DFT results

[r²SCAN+rVV10] PbGe2C (space group P3m1), P = 6 GPa: N(E) within ~0.2 eV of EF = 0.403 states/eV per atom, avg. Fermi velocity vF = 8.166 10⁵ m/s
[DFT (PBE)] D022 TaAl3 (space group I4/mmm), -2% uniaxial strain along [001]: V/N = 15.8 A^3/atom [expt.: unstrained TaAl3 (I4/mmm): volume 15.75 Å³/atom (293 K, diffraction)]
[DFT (PBE)] FePt2Ni (space group P4/mmm), -1.2% strain applied along the [001] axis: strain averaged over the two transverse directions = 0.400 %
[DFT (PBE)] MoAg (space group Cmmm), -1.2% strain applied along the [100] axis: computed bandgap = 0.00 eV
[DFT (PBEsol)] beta-Mo2N, biaxially strained by +2.4% in the (001) plane: N(E) within ~0.2 eV of EF = 0.672 states/eV per atom, strain-induced change in total energy = 21.13 meV/atom, ⟨σ∥⟩ (tension positive) = 11.59 GPa
[HSE06@PBE] low quartz (SiO2), (0001) plane strained biaxially by +1%, remaining dimensions unchanged: computed bandgap = 7.63 eV [expt.: unstrained SiO2 (quartz, P3121): band gap 9.0 eV (approximate)]
[DFT (PBEsol)] SnSe2 (space group I-42d) (remark: without LO-TO splitting): highest phonon wavenumber at q = 0 (without LO–TO splitting) = 237 cm⁻¹
[HSE06@PBE] In2GeSiO7 (space group Cm), (001) plane strained biaxially by +2%, remaining dimensions unchanged: computed lowest direct band-gap energy E_dir = 3.948 eV
[SevenNet-l3i5 (machine-learned potential)] Si2CO6 (space group C2): bulk modulus B0 = 72 GPa
[r2SCAN meta-GGA] TaSbO5 (space group P1), ordered P1 structure with 33% unlike-atom pairs: computed bandgap = 2.77 eV
[SevenNet-l3i5+D3(BJ) (machine-learned potential)] LaLuAl2O6 (space group P4/mmm) (remark: without LO-TO splitting): highest phonon wavenumber at q = 0 (without LO–TO splitting) = 847 cm⁻¹
[DFT (PBEsol)] NiIn2S4 (space group Fd-3m): second-order elastic constant C44 = 32.35 GPa, maximum site-projected spin moment = 0.724 Bohr magnetons, Poisson's ratio (Hill) = 0.330, longitudinal acoustic velocity (polycrystalline average) = 4.551 km s⁻¹, vt (polycrystal) = 2.291 km s⁻¹, ΘD (elastic) = 282.2 K
[MACE-MPA-0 (machine-learned potential)] Ni2AsBr (space group P-6m2), at 15 GPa (remark: doubtful: it relaxed to a cell whose proportions differ from the given one's by over 8%): V/N = 14.6 A^3/atom
[GFN1-xTB (tight binding)] WMo2VS8 (space group Pmm2), biaxially strained by +4.5% in the (001) plane: N(E) within ~0.4 eV of EF = 0.492 states/eV per atom, strain-induced change in total energy = 22.59 meV/atom, ⟨σ∥⟩ (tension positive) = 4.092 GPa
[r2SCAN meta-GGA] Ba3ZrTi2O9 (space group Pmm2), P = 16 GPa: CBM effective mass = 0.81 m_0
[DFT-LDA] MgHg2ZnS4 (space group Pmm2): computed bandgap = 0.48 eV
[rVV10] ordered In0.8Al0.2P (space group Imm2), biaxially strained by -1.6% in the (100) plane: CBM effective mass = 0.07 m_0
[PET-MAD-S 1.6 (machine-learned potential)] CaB6 (space group Pm-3m): lowest q = 0 optical phonon frequency ν_opt (minus sign if imaginary) = 172.0 cm⁻¹
[PET-OMAD-S (machine-learned potential)] HfNb3Si4 (space group Pmm2): V/N = 16.1 A^3/atom
[DFT (PBEsol)] In2Ga3Al3N8 (space group Pm): a-axis lattice constant = 7.697 angstrom, lattice parameter b = 3.230 angstrom, lattice parameter c = 7.722 angstrom, D_calc = 5.474 g/cm3, average nearest-neighbour interatomic distance = 1.936 angstrom, conventional-cell β = 93.34 °
[r2SCAN meta-GGA] CoNiPAs (space group Pmm2), P = 8 GPa: V/N = 12.4 A^3/atom
[vdW-DF-cx] Hf2CN (space group C2/m): N(E) within ~0.2 eV of EF = 0.227 states/eV per atom
[r2SCAN meta-GGA] ordered W0.5Mo0.5O3 (space group Cmm2), P = 9 GPa (remark: doubtful): CBM effective mass = 0.38 m_0
[r2SCAN meta-GGA] NbVO5 (space group Pmn21), -3% uniaxial strain along [010], other dimensions held: σ (uniaxial, tension positive) = -6.152 GPa